orthorhombic Al$_{4}$CO$_{4}$ in Cmc2$_{1}$, -1% [010] uniaxial strain by PBEsol -> ε$_{s}$ 6.3
Cs2InGaH4 in Amm2 by PBEsol (remark: doubtful) -> ε$_{s}$ 10.0
chalcopyrite AgGaS$_{2}$, (001) plane strained biaxially by -4.5% by PBEsol (remark: doubtful) -> ε$_{s}$ 10.4 [experiment: unstrained AgGaS2 (I-42d): static permittivity 8.41 (average over crystal directions)]
Tl2PbGeBr6 in R3 by r2SCAN -> ε$_{s}$ 22.9
cubic Li$_{3}$SbS$_{4}$ in P-43m by PBEsol (remark: doubtful) -> ε$_{s}$ 7.1
CaMg3C4N8 in R-3m by PBEsol -> ε$_{s}$ 8.6
rhombohedral Ba$_{2}$BN$_{2}$H in R-3m by PBEsol -> ε$_{s}$ 12.7
orthorhombic Rb$_{2}$PtS$_{2}$ in Immm by r2SCAN -> ε$_{s}$ 8.2